DFT results

At the SCAN level, Ru (Fm-3m) shows a cell volume per atom of 13.2 Å³ per atom. As measured, Ru (P63/mmc) has a volume of 13.57 Å³/atom (diffraction).
According to PBEsol, TaNb2CN2 (Immm) has a longest center-to-vertex distance in the C coordination polyhedron of 2.199 Å.
According to LDA+U, Ni2ZnO4 (I41/a, #88) has a net magnetic moment μ of 0.29 μ_B/atom.
At the HSE03 level, MoSSe (P-6m2, #187) shows a computed energy band gap of 0.94 eV. Experiment gives MoSSe (Janus 1H monolayer, P3m1) an optical gap of 1.75 eV (monolayer, 77 K, photoluminescence).